rutile MgF2 (P42/mnm), +3% biaxial strain in the (001) plane by LDA → calculated band gap 6.8 eV [measured: unstrained MgF2 (P42/mnm): band gap 12.4 eV (reflectance)]
Br1 Cl1 In2 O2 (#25), +1.5% shear strain between [100] and [001] by SevenNet-0+D3(BJ) (machine-learned potential) → energy relative to the unstrained cell 0.164 meV/atom, shear stress 0.167 GPa
AgScP2O7 (I-4m2), at 2.5 GPa by rVV10 → volume 11 Å³ per atom
cesium barium bromide Cs4BaBr6 (#167) by HSE06@PBE → calculated band gap 5.4 eV
niobium tungsten titanium oxide Nb2WTiO8 (#6), +0.8% biaxial strain in the (001) plane by LDA → density of states within about 0.4 eV of the Fermi level 0.478 states/eV per atom
K2TaNbO6 (Pm), -3% biaxial strain in the (001) plane by PBEsol → lattice constant a 3.886 Å, lattice constant b 3.860 Å, lattice constant c 8.322 Å, density 5.960 g/cm³, mean distance to the nearest neighbour 2.069 Å, shortest distance from K to its first shell of neighbours 2.729 Å
CaCu5-type NdPt5 by PBEsol → net moment 0.5 μB per atom
Ti-W-Al compound Ti3W9Al4 (#5) by PBEsol (remark: doubtful: it includes the strain energy of another functional's geometry) → energy of formation -0.1 eV per atom